{"compound": "NaIO3", "space_group": "Pnma", "system": "(100) surface, 12.8 Å film", "method": "HSE06", "γ_surf [J/m²]": 0.3}
{"compound": "orthorhombic CZTS", "space_group": "Pmc2_1", "method": "PBEsol", "E_f [eV per atom]": -0.5, "experiment": "Cu2ZnSnS4 (I-4): formation enthalpy -468 kJ/mol (at 298 K, by reaction calorimetry from simple sulphides)"}
{"compound": "orthorhombic La3B4 (lanthanum boride)", "space_group": "Immm", "method": "r2SCAN", "E_f [eV per atom]": -0.4}
{"compound": "Sn5STe4", "space_group": "R-3m", "system": "(11-20) surface, 6.6 Å film", "method": "PBEsol", "calculated electronic band gap [eV]": 0.2}
{"compound": "hexagonal Zr-Sn compound Zr5Sn4", "space_group": "P6_3/mcm", "system": "lead replacing tin (8-fold site), 12.5% Pb", "method": "LDA", "electronic density of states near the Fermi level (within about 0.4 eV) [states/eV per atom]": 0.573}
{"compound": "tetragonal BaPd2GeAs(100)", "space_group": "I4/mmm", "system": "6.6 Å film", "method": "HSE06", "calculated electronic band gap [eV]": 0.0}
{"compound": "tetragonal YNiCuSi2 (yttrium nickel copper silicide)", "space_group": "I-4m2", "system": "neutral copper self-interstitial, 25-atom cell, from the pure elements", "method": "HSE06", "remark": "doubtful: it includes the strain energy of another functional's geometry", "formation energy E_f [eV]": 2.9}
{"compound": "reidite (zirconium silicate)", "space_group": "I4_1/a", "system": "gold replacing zirconium, 1 in 8", "method": "r2SCAN", "unit cell dimension a [angstrom]": 4.732, "lattice constant c [angstrom]": 10.67, "mean dopant-site bond length (CN = 8) [angstrom]": 2.303, "relative change in mean atomic volume [%]": 1.032}
{"compound": "rhombohedral RbBS2(10-10)", "space_group": "R-3c", "system": "7.6 Å film", "method": "PBEsol", "electron affinity (EA) [eV]": 2.0}
{"compound": "tetragonal SrPdSb (strontium palladium antimonide)", "space_group": "I4_1md", "system": "(100) surface, 11.2 Å film", "method": "r2SCAN+SOC", "WF [eV]": 3.4}
{"compound": "orthorhombic SrCaInN (strontium calcium indium nitride)", "space_group": "Cmcm", "system": "(110) surface, 10.6 Å film", "method": "MS-PBEl", "remark": "doubtful: it includes the strain energy of another functional's geometry", "γ_surf [J/m²]": 0.8}
{"compound": "HMgOF", "space_group": "Pmn21", "method": "PBEsol+D3", "electron effective mass m* [m_e]": 0.46}
{"compound": "trigonal Rh-Ni-In compound Rh2NiIn3(10-10)", "space_group": "P-3m1", "system": "11.6 Å film", "method": "HSE06", "calculated electronic band gap [eV]": 0.0}
{"compound": "V6IrGa", "space_group": "Pm-3", "system": "neutral Ga vacancy, 32-atom cell", "method": "r2SCAN", "mean radial displacement of the defect's first coordination shell (positive outward) [angstrom]": -0.014, "maximum displacement of a host atom from its unrelaxed position [angstrom]": 0.022}
{"compound": "4H-Ag", "space_group": "P63/mmc", "system": "Ir substituting for Ag (site 2 of 2), 1 in 36", "method": "PBEsol", "remark": "doubtful: the k-mesh, or the interpolation on it, may be too coarse", "electronic density of states near the Fermi level (within about 0.4 eV) [states/eV per atom]": 0.331}
{"compound": "orthorhombic HfZr2Ti2N5 (hafnium zirconium titanium nitride)", "space_group": "Immm", "system": "neutral titanium-on-zirconium antisite defect, 50-atom cell, from the pure elements", "method": "MS-PBEl", "remark": "doubtful: it includes the strain energy of another functional's geometry", "formation energy E_f [eV]": 0.1}